* Cu₄Cd₂SiGeS₈ in Pm: PET-OMat-S (machine-learned potential) volume 20 Å³ per atom
* Mn₂FePb in P4/mmm: BEEF-vdW volume 16 Å³ per atom
* BaAg₂SiS₃Se in Cm: BLYP volume 26 Å³ per atom
* Ba₄Sn₃O₁₀ in I4/mmm: DFT-PBEsol volume 15 Å³ per atom
* TaVGe in P6̄2m: DFT (r2SCAN) volume 15 Å³ per atom
* RaSrSTe in R3m: DFT-PBEsol volume 35 Å³ per atom
* Ge₃Al₅ in Cmmm: DFT-PBEsol volume 17 Å³ per atom
* BaAu2GeTe4 in I222: hybrid DFT (HSE06) volume 34 Å³ per atom
* MgLaPd₂Ge₂ in P3̄m1: BLYP volume 21 Å³ per atom
* ordered NbAs₀.₁₂₅P₀.₈₇₅ in Cmm2, +0.8% (010) biaxial strain: hybrid DFT (HSE06) volume 16 Å³ per atom
* Ti₂Ge in I4/mcm: TM volume 16 Å³ per atom
* anatase-type SnO2 in I41/amd: MS-PBEl volume 14 Å³ per atom [experimental value: SnO2 (P42/mnm): volume 11.97 Å³/atom (diffraction)]
* Zr2SSeTe2 in Imm2: DFT-PBEsol volume 28 Å³ per atom
* WPt2 in Immm: BLYP volume 16 Å³ per atom
* Cs₄Cu₃Ag in Pmm2: HISS volume 44 Å³ per atom
* Ba2IrZnN in P4/mmm: MACE-MPA-0 (machine-learned potential) volume 27 Å³ per atom